{"compound": "Pb₂HgS₃", "space_group": "C2/m", "method": "r2SCAN+SOC", "atomic volume [Å^3/atom]": 25.8}
{"compound": "CsAgCl2", "space_group": "P4/nmm", "method": "DFT-r2SCAN", "atomic volume [Å^3/atom]": 31.6, "experiment": "CsAgCl2 (Cmcm): volume 29.84 Å³/atom (diffraction)"}